First-principles data

compound & symmetry & case & observed & functional & remark & result \\
\hline
GaAl2P2Sb & I-4m2 & - & - & HSE06 hybrid DFT & - & calculated direct band gap 1.798 eV; direction-averaged hole mass m$_h$ (harmonic mean) 0.252 mₑ \\
MgZn4S4Se & Imm2 & (100) surface, 5.8 Å film & - & HSEsol & - & calculated direct band gap 3.093 eV \\
CdHg$_3$ZnTe$_5$ (cadmium mercury zinc telluride) & Imm2 & (100) slab, 4.5 Å thick & - & HSE06 hybrid DFT & - & calculated direct band gap 2.110 eV \\
(010)-oriented BiLaO$_2$Se surface & P2$_1$/m & 8.1 Å thick & - & HSE06 hybrid DFT & - & calculated direct band gap 3.151 eV \\
Na2TiO3 & - & (001) film, about 8 Å thick, with Ag for the outermost Na & - & HSE06 hybrid DFT & - & calculated direct band gap 3.907 eV \\
SbAsTe$_3$ & Pnma & nanosheet, 1L & - & HSE06+D3 & - & calculated direct band gap 1.440 eV \\
(100)-oriented cesium strontium chloride surface & P4/mbm & 7.8 Å thick & - & r2SCAN meta-GGA & - & calculated direct band gap 5.654 eV \\
(001)-oriented silver sulfite surface & P2$_1$/c & 14.1 Å thick & bulk Ag2SO3 (P21/c): optical gap 3.31 eV (powder, UV-vis diffuse reflectance) & WC & - & calculated direct band gap 2.780 eV \\
LiCl$_2$ (lithium chloride) & P$\bar{1}$ & (100) slab, 14.0 Å thick & - & HSE06 hybrid DFT & - & calculated direct band gap 4.271 eV \\
CsRb$_2$LaF$_6$ (cesium rubidium lanthanum fluoride) & C2/m & (010) slab, 10.5 Å thick & - & HSE06 hybrid DFT & - & calculated direct band gap 6.695 eV \\
AgCl & - & (001) film, about 8 Å thick & - & DFT (PBEsol) & - & calculated direct band gap 2.495 eV \\
(11$\bar{2}$0)-oriented TlGeSbBr$_6$ surface & P312 & 3.6 Å thick & - & DFT (PBEsol) & doubtful: the cells may differ in a second way, such as a distortion that only some of them made, so their differences needn't come from the stated change & calculated direct band gap 2.169 eV \\
HfZrTi$_2$S$_8$ (hafnium zirconium titanium sulfide) & C2/m & - & - & HISS & - & calculated direct band gap 1.543 eV; direction-averaged hole mass m$_h$ (harmonic mean) 0.334 mₑ \\
BeCdSn2As4 & I-4 & (100) surface, 14.5 Å film & - & HSE06 hybrid DFT & - & calculated direct band gap 1.408 eV \\
(110)-oriented B-tantalum pentoxide surface & C2/c & 9.1 Å thick & bulk Ta2O5 (Amm2): band gap 4.0 eV (powder, diffuse reflectance) & HSEsol & - & calculated direct band gap 4.442 eV \\
(110)-oriented Al$_2$SbBi surface & I$\bar{4}$2d & 13.3 Å thick & - & HSE06 hybrid DFT & - & calculated direct band gap 1.584 eV \\